VPt3 (Pm-3m) was studied in MACE-MPA-0 (machine-learned potential), where its formation energy equals -0.44 eV per atom. Measurements on VPt3 (I4/mmm) find a formation enthalpy of -110 kJ/mol, or -0.284 eV/atom (direct synthesis calorimetry at 1473 K). Sc4FeCo (P4/mmm) was studied in OFR2, where its density of states within about 0.2 eV of the Fermi level equals 0.499 states/eV per atom, its spin polarisation near the Fermi level equals 29.74 % and its largest spin moment on one atom equals 0.930 μB. SrCaAl2O5 (Cm) was studied in WC (remark: doubtful: it includes the strain energy of another functional's geometry), where its formation energy equals -3.06 eV per atom. Within WC, Pb2SSe (P4/mmm) is found to have a calculated smallest direct gap of 0.195 eV. When PbS0.5Se0.5 (alloy, Fm-3m) is measured, the band gap is 0.33 eV (300 K).